Mg3ZnO4 in Cm was studied in DFT-LDA, where its volume per atom equals 10.9 Å³/atom. Experiment gives unstrained Ta2O5 (Pmmm) a volume of 12.73 Å³/atom (diffraction). Within GGA-PBE, orthorhombic Ta2O5 (tantalum oxide) in Pmm2 (+1% biaxial strain in the (001) plane) is found to have a volume per atom of 12.9 Å³/atom. tetragonal YScInN3 (yttrium scandium indium nitride) in I4mm was studied in GGA-PBEsol, where its volume per atom equals 12.7 Å³/atom. Experimentally, unstrained InPS4 (I-4) has a volume of 23.87 Å³/atom (diffraction). tetragonal InPS4 in I-4 (-2% biaxial strain in the (001) plane) was studied in DFT-LDA, where its volume per atom equals 22.1 Å³/atom. Experiment gives C (Fd-3m) a volume of 5.67 Å³/atom (diffraction). Within CHGNet 0.3.0 (machine-learned potential), 4H-C is found to have a volume per atom of 5.7 Å³/atom. Experiment gives Pt3Sn (Pm-3m) a volume of 16.00 Å³/atom (diffraction). L12 Pt3Sn in Pm-3m was studied in CHGNet 0.3.0 (machine-learned potential), where its volume per atom equals 16.8 Å³/atom. orthorhombic VGeSi in Fdd2 was studied in AM05, where its volume per atom equals 13.3 Å³/atom. Within PET-OMAD-S (machine-learned potential), TiWN2 in R-3m (at 1.5 GPa) is found to have a volume per atom of 9.6 Å³/atom. gamma-TiAl was studied in GGA-PBEsol, where its volume per atom equals 15.8 Å³/atom. Within GGA-PBE, orthorhombic ordered Hf0.75Zr0.25O2 in Amm2 (+0.75% biaxial strain in the (001) plane) is found to have a volume per atom of 11.4 Å³/atom. tetragonal ZnPb2O3 (zinc lead oxide) in P4/nmm was studied in rev-vdW-DF2, where its volume per atom equals 18.9 Å³/atom. Within PET-MAD-S 1.6 (machine-learned potential), tetragonal Ti2AgCu intermetallic in P4mm is found to have a volume per atom of 15.6 Å³/atom.